Simulation summary

formula & space group & case & method & remark & result & experimental value \\
\hline
tetragonal Sc-Ni-Ga compound Sc₂NiGa₈ (1 1 2) & P4/mmm & without spin polarization & DFT-r2SCAN & - & work function Φ 4.3 eV & - \\
tetragonal ZrAsS (1 1 1) & P4/nmm & - & r2SCAN+rVV10 & - & work function Φ 3.8 eV & - \\
orthorhombic Li-Mg compound Li₂Mg₇ & Immm & without spin polarization & r2SCAN+rVV10 & - & V/N 22 A^3/atom & - \\
HfNbC & Pmn21 & - & DFT-r2SCAN & - & shear modulus of elasticity 109 GPa; modulus of elasticity 278 GPa & - \\
V8Tc & I4/mmm & - & DFT-r2SCAN & - & heat of formation -0.1 eV atom⁻¹ & - \\
monoclinic ThTi₂O₆ (thorium titanium oxide) & C2/c & (1 1 0) surface & HSE06, as a correction to r2SCAN & about 1.1 eV less on a face of like energy & depth of the HSE06 conduction band minimum below the vacuum level 3.71 eV; HSE06 ionisation potential (IP) for the lowest-energy facet 8.68 eV & - \\
Nb3Sb2Te5 & P42/mnm & (212) surface & DFT-r2SCAN & - & surface energy 0.9 J m⁻² & - \\
orthorhombic Ta₃AlC (tantalum aluminum carbide) & Cmcm & (1 3 0) surface & DFT-r2SCAN & on (130), with the saddle 0.61 eV below the gas & DFT-r2SCAN reaction barrier for H₂ dissociation starting from the free molecule and clean surface 0 eV & - \\
triclinic CoAu₂O₅ (cobalt gold oxide) & P1̄ & - & DFT-r2SCAN & - & bulk modulus B0 50 GPa & - \\
tetragonal YPt₅As (yttrium platinum arsenide) & P4/mmm & - & DFT-r2SCAN & - & net spin moment 0.0 μB/atom & - \\
1T-PtS₂ & - & - & r2SCAN+D4 & - & heat of formation -0.5 eV atom⁻¹ & formation enthalpy -110.4 kJ/mol (298 K) \\
hexagonal La-Co-Ga compound LaCo₃Ga₂ (202̄1) & P6/mmm & - & DFT-r2SCAN & - & r²SCAN adsorption energy of H -0.87 eV; r²SCAN adsorption energy of N -1.24 eV; E_ads(H) − E_ads(N) (r2SCAN) 0.37 eV & - \\
tetragonal DyNbO₄ (dysprosium niobium oxide) & I4₁/a & Clᵢ & r2SCAN, against HSE06's band edges & 4f levels left out & donor transition level below the conduction band minimum 3.53 eV; acceptor ionization energy 1.93 eV; distance of the deepest charge transition level from the closer band edge 1.93 eV & - \\
triclinic WIn₃Al₈Sb₁₂ (tungsten indium aluminum antimonide) & P1 & - & r2SCAN+rVV10 & - & maximum local magnetic moment 1.73 Bohr magnetons; saturation magnetization 0.00 T; ferromagnetic stabilization energy relative to the lowest competing magnetic order -6 meV per magnetic atom & - \\
Nd3TaO4Cl6 & P63/m & - & DFT-HSE06 & 4f levels left out & calculated energy band gap 5.1 eV & - \\
triclinic Ca₇AgNb₈F₄₈ (calcium silver niobium fluoride) & P1̄ & - & DFT-HSE06 & - & calculated energy band gap 0.0 eV & - \\
orthorhombic Cu₂MgSiSe₄ & Pmn2₁ & - & HSE06 with spin-orbit coupling where it matters, averaged at 300 K, over all directions & - & average hole effective mass (HSE06) 0.74 mₑ & - \\
B1 BaTe & - & - & the study of doping limits (r2SCAN, against HSE06's band edges) & - & n-type pinning energy below the CBM -1.38 eV; p-type doping limit above the VBM -0.33 eV; min(n-type doping limit below CBM, p-type doping limit above VBM) -1.38 eV & - \\
ilmenite-type ZnMnO₃ (0001) & - & - & r2SCAN+U & - & surface energy 0.7 J m⁻² & - \\
tetragonal Tl₄PbTe₃ (thallium lead telluride) & I4/mcm & - & DFT-HSE06 & - & calculated energy band gap 0.4 eV & band gap 0.19 eV (tetragonal, single crystal, ellipsometry / UV-vis diffuse reflectance) \\
AgZn2GaSe4 & I-42m & - & DFT-HSE06 & - & V/N 24 A^3/atom & - \\
orthorhombic BaSrZnP₂ (barium strontium zinc phosphide) & Cmc2₁ & - & r2SCAN+rVV10 & - & heat of formation -1.1 eV atom⁻¹ & - \\
orthorhombic YAlC (yttrium aluminum carbide) & Cmcm & (1 1 1) surface & r2SCAN+D4 & - & surface energy 1.0 J m⁻² & - \\
triclinic ordered Ga₁.₅Al₀.₅O₃ & P1̄ & - & DFT-HSE06 & - & calculated energy band gap 4.6 eV & Ga1.5Al0.5O3 (alloy, monoclinic beta, C2/m): band gap 5.15 eV (film, XPS energy loss onset) \\
rhombohedral U-Sc-Ni compound U₂ScNi₉ & R3m & - & DFT-r2SCAN & - & density 10.74 g/cc; signed distance to the hull of all other phases (positive above) 16 meV per atom; cohesion energy 5.03 eV atom⁻¹; total density of states (TDOS) at EF 0.94 per eV per atom & - \\
zinc-blende InP & F4̄3m & Pt_In & r2SCAN+rVV10, against HSE06's band edges & - & donor transition level below the conduction band minimum 0.90 eV; acceptor ionization energy 0.89 eV; distance of the deepest charge transition level from the closer band edge 0.53 eV & - \\
orthorhombic YGe₂ (yttrium germanide) & Cmmm & isolated Sb impurity & DFT-r2SCAN & - & Sb solution energy E_sol -0.42 eV; heat of solution of antimony at its solubility limit 0.32 eV; change in supercell volume due to one Sb atom 8.0 Å^3 & - \\
tetragonal ordered Ta₀.₅Nb₀.₅O₂ (1 3 0) & I4₁ & - & DFT-r2SCAN & - & surface energy 1.4 J m⁻² & - \\
orthorhombic Y₃Ge₄ (yttrium germanide) & Cmcm & (0 1 0) surface & DFT-r2SCAN & - & Ead (intact H₂, r2SCAN) -0.21 eV & - \\
orthorhombic Sc₃CuSi₂ (scandium copper silicide) & Pnma & - & r2SCAN+rVV10 & - & bulk modulus B0 95 GPa & - \\
Sc2Rh3Au3 & Pmmm & - & r2SCAN+rVV10 & - & heat of formation -0.7 eV atom⁻¹ & - \\
monoclinic Bi₂₄ZrSb₇Te₄₈ & Cm & - & r2SCAN+rVV10 & - & heat of formation -0.2 eV atom⁻¹ & - \\